First-principles data

We ran rSCAN on Mn2CoGa (F-43m, #216) (+2.4% biaxial strain in the (001) plane) and found that its density of electronic states g(E) within roughly 0.2 eV on either side of the Fermi level is 0.267 states/eV per atom, its average band velocity magnitude at E_F is 6.266 10⁵ m/s, its DOS spin polarization near E_F is 59.39 %, its largest local spin magnetic moment μ_spin is 3.618 μB, its energy difference ΔE with respect to the unstrained lattice is 3.378 meV/atom and its average in-plane stress (tensile positive) is 2.033 GPa.
When AlCo2Ga (Fm-3m, #225) is calculated with SOGGA, the density of electronic states g(E) within roughly 0.2 eV on either side of the Fermi level is 0.576 states/eV per atom and the average band velocity magnitude at E_F is 2.807 10⁵ m/s.
We ran HSE06 on LiLa2NbO6 (P2_1/c, #14) (+1.5% shear strain between [001] and [010]) and found that its mean nearest-neighbor separation is 2.076 Å, its minimum distance from Li to its nearest neighbors is 2.150 Å and its maximum first-shell bond length around lithium is 2.224 Å.
When PbZn3Hg2S5Se (Cm, #8) is calculated with PBEsol, the enthalpy of formation is -0.50 eV atom⁻¹.
Measurements on unstrained PbO2 (P42/mnm) find a highest zone-centre phonon of 653 cm⁻¹ (Raman). When beta-lead dioxide (P4_2/mnm, #136) (+1.5% uniaxial strain along [100]) is calculated with PBEsol (remark: without LO-TO splitting), the highest-frequency Γ mode without LO–TO splitting is 611 cm⁻¹.
When B2NP (P-4m2, #115) (-1% biaxial strain in the (001) plane) is calculated with r²SCAN, the relative change in the (001) interplanar spacing is 0.426 %.
We ran BEEF-vdW on A15 Mo3Ir (remark: without LO-TO splitting) and found that its highest-frequency Γ mode without LO–TO splitting is 261 cm⁻¹.
We ran N12 on ZnMgPtSb (F-43m, #216) (on the lattice of LiMgPtSb) and found that its density of electronic states g(E) within roughly 0.2 eV on either side of the Fermi level is 0.447 states/eV per atom and its average band velocity magnitude at E_F is 7.506 10⁵ m/s.
We ran PBEsol on LiMgLaPd2 (I-4m2, #119) and found that its K_0 is 68 GPa.
We ran PBEsol on YZrAl4 (F-43m, #216) and found that its Poisson's ratio ν_H in the Hill approximation is 0.179, its longitudinal sound speed in the polycrystalline material is 7.001 km s⁻¹, its polycrystalline transverse sound velocity is 4.376 km s⁻¹ and its Debye temperature derived from elastic moduli is 542.4 K.
We ran HSE06 on Li2CdGeSe2Te2 (Fmm2) (+2% biaxial strain in the (010) plane, other dimensions held) and found that its minimum optical phonon frequency ω_min at the Γ point (imaginary modes negative) is 45.82 cm⁻¹.
When ScInN2 (R-3m, #166) (at 3 GPa) is calculated with r²SCAN, the relative volume variation is -1.440 %.
When Al2B3N5 (R3m, #160) is calculated with evGW0@PBEsol, the computed smallest direct gap is 5.364 eV.
We ran r2SCAN+SOC on Ag2InGaSe4 (I-42m, #121) and found that its V/N is 26.4 Å³ per atom.
When tellurium (P3_121, #152) (+3% shear strain between [0001] and [1-100]) is calculated with optB88-vdW, the energy difference ΔE with respect to the unstrained lattice is 3.480 meV/atom and the shear component of the stress tensor is 1.094 GPa.
When SnCGeSi5 (Pmm2) is calculated with r²SCAN, the avg. distance from C to its 4 NNs is 2.060 Å.
When Pb2SbI (R-3m, #166) is calculated with r²SCAN, the C44 is 22.75 GPa, the Poisson's ratio ν_H in the Hill approximation is 0.271, the longitudinal sound speed in the polycrystalline material is 2.740 km s⁻¹, the polycrystalline transverse sound velocity is 1.536 km s⁻¹ and the Debye temperature derived from elastic moduli is 153.4 K.
When Tl2AsBi (I-42d, #122) is calculated with LDA (remark: without LO-TO splitting), the highest-frequency Γ mode without LO–TO splitting is 186 cm⁻¹.
When Nb4CuAg (P4mm, #99) is calculated with PBEsol, the theoretical density is 9.108 g/cm^3, the mean nearest-neighbor separation is 2.756 Å, the avg. distance from Cu to its 9 NNs is 2.735 Å and the avg. distance from Ag to its 9 NNs is 2.761 Å.
When CrB-type yttrium monosilicide (-0.8% uniaxial strain along [100]) is calculated with r²SCAN, the maximum first-shell bond length around silicon is 2.500 Å and the average strain perpendicular to the loading direction is 0.197 %.
We ran PBEsol on Cd5HgSe3Te3 (P3m1) and found that its enthalpy of formation is -0.41 eV atom⁻¹.
When BaCaAs2 (P-6m2) (+1% uniaxial strain along [1-100]) is calculated with HSE06, the average strain perpendicular to the loading direction is -0.263 %.
When Mn3HgSe2Te2 (P3m1, #156) is calculated with MS2 (remark: not the ground state), the computed band gap is 0.21 eV.
When MgCd4Te5 (Imm2, #44) is calculated with PET-OMat-S (machine-learned potential), the K_0 is 35 GPa.